formula & space group & system & theory & remark & result & observed \\
\hline
strontium tungstate & P2/c, #13 & - & LDA & - & computed min. direct gap 3.404 eV & - \\
Ti3Rh2NiGaAl2 & Amm2 & - & r²SCAN & - & a 3.019 Å; b 12.21 Å; c 7.107 Å; D$_{calc}$ 6.741 g/cm3; ⟨d$_{NN}$⟩ 2.537 Å & - \\
GaAl5P6 & P-4m2 & at 4 GPa & GFN1-xTB (tight binding) & - & mean atomic volume 21 A^3/atom & - \\
ScPt$_{2}$Zn & I4/mmm, #139 & [100] axis strained uniaxially by -1.5% & HISS & - & mean atomic volume 16 A^3/atom & - \\
NbWVO$_{9}$ & P3m1, #156 & - & r²SCAN & - & magnetic moment 0.2 μB/atom & - \\
Co$_{2}$Ir$_{2}$Sb$_{4}$TeSe$_{3}$ & P1, #1 & - & GGA-PBEsol & - & computed E$_{g}$ 0.4 eV & - \\
marcasite-type iron diselenide & Pnnm, #58 & P = 4 GPa & HSE & - & computed min. direct gap 2.221 eV & - \\
LaH$_{2}$Br & R$\bar{3}$m, #166 & P = 6 GPa & LDA & - & mean atomic volume 16 A^3/atom & - \\
Cu$_{8}$SnSi & P4/m, #83 & - & GGA-PBEsol & - & mean atomic volume 12 A^3/atom & - \\
In4AsSb3 & P3m1 & - & vdW-DF-cx & - & DOS near E$_{F}$ (about ±0.2 eV) 0.046 states/eV per atom & - \\
MgSiAsP & I2$_{1}$2$_{1}$2$_{1}$, #24 & - & r²SCAN & - & min. optical phonon freq. at Γ (imag. as negative) 103.7 cm-1; ⟨ε$_{∞}$⟩ 8.195; long-wavelength index of refraction (isotropic average) 2.863 & - \\
HfVI$_{6}$ & C2/m, #12 & -0.75% (0001) biaxial strain & LDA & - & highest spin moment of any atom 2.684 μ_B & - \\
BeMg$_{3}$S$_{4}$ & P$\bar{4}$3m, #215 & - & LDA & - & bulk modulus B$_{0}$ 70 GPa & - \\
NaAgS & Cmme & - & TM & doubtful: it relaxed to a cell whose proportions differ from the given one's by over 8% & computed E$_{g}$ 2.0 eV & - \\
TiRuRhIn & F-43m & - & r²SCAN & - & DOS near E$_{F}$ (about ±0.2 eV) 0.136 states/eV per atom; direction-averaged Drude plasma frequency 1.537 eV; (ρλ)_avg over directions 76.16 10⁻¹⁶ Ω m² & - \\
CaCu$_{4}$Sb$_{2}$ & R$\bar{3}$m, #166 & - & HSE & - & DOS near E$_{F}$ (about ±0.2 eV) 0.151 states/eV per atom & - \\
post-perovskite magnesium metagermanate & Cmcm, #63 & - & rMS-RPBEl & - & computed E$_{g}$ 3.0 eV & MgGeO3 (Pbca): optical gap = 5.68 eV (polycrystal, 295 K, diffuse reflectance) \\
YRhC2 & Amm2 & - & SCAN+rVV10 & - & computed E$_{g}$ 0.0 eV & - \\
γ-copper(I) bromide & - & P = 1 GPa & AM05 & - & mean atomic volume 22 A^3/atom & CuBr (F-43m) at ambient pressure: volume = 23.09 Å³/atom (diffraction) \\
NaLa$_{2}$NbO$_{6}$ & R3, #146 & - & HSE & - & electron effective mass 2.20 m0 & - \\
tin monoselenide & Fmm2, #42 & P = 4 GPa & LDA & - & min. optical phonon freq. at Γ (imag. as negative) 46.62 cm-1 & - \\
CuIn$_{4}$AlTe$_{8}$ & P$\bar{4}$2m, #111 & - & PET-OMat-S (machine-learned potential) & - & bulk modulus B$_{0}$ 23 GPa & - \\
CrAl$_{2}$ & P6/mmm, #191 & - & OFR2 & - & computed E$_{g}$ 0.0 eV & - \\
Ru2Pt3 & R-3m & +2.4% biaxial strain in the (0001) plane & BEEF-vdW & - & mean atomic volume 16 A^3/atom & - \\
B20 nickel monosilicide & P2$_{1}$3, #198 & -1% (001) biaxial strain & MACE-MPA-0 (machine-learned potential) & - & ΔE vs. the undeformed cell 1.841 meV per atom; average in-plane stress (tensile positive) -2.643 GPa & - \\
Ti$_{5}$Ru & P4/mmm, #123 & - & r²SCAN & - & phonon-limited in-plane resistivity ρ$_{ab}$ at 300 K 45.90 μΩ cm; ρ$_{ph}$(300 K) along c 112.3 μΩ cm; EPC constant λ 1.102; electron mean free path λ (300 K) 1.879 nm & - \\
ilmenite-type SnTiO$_{3}$ & - & - & HSE & - & mean atomic volume 17 A^3/atom & - \\
TiNbVBi & I4/mmm, #139 & - & HSE & - & mean atomic volume 18 A^3/atom & - \\
MgRu$_{2}$Al$_{3}$ & P4/mmm, #123 & - & GGA-PBEsol & - & bulk modulus B$_{0}$ 124 GPa & - \\
ZnTlAlSeTe$_{3}$ & P1, #1 & - & PET-OMAD-S (machine-learned potential) & - & mean atomic volume 30 A^3/atom & - \\
GaGeSb & P-3m1 & - & GGA-PBEsol & without LO-TO splitting & highest optical phonon frequency at Γ 243 cm-1 & - \\
HfCu$_{3}$S$_{4}$ & P$\bar{4}$3m, #215 & - & GGA-PBEsol & - & min. optical phonon freq. at Γ (imag. as negative) 80.51 cm-1; EPC constant λ 0.446; electron mean free path λ (300 K) 2.410 nm & - \\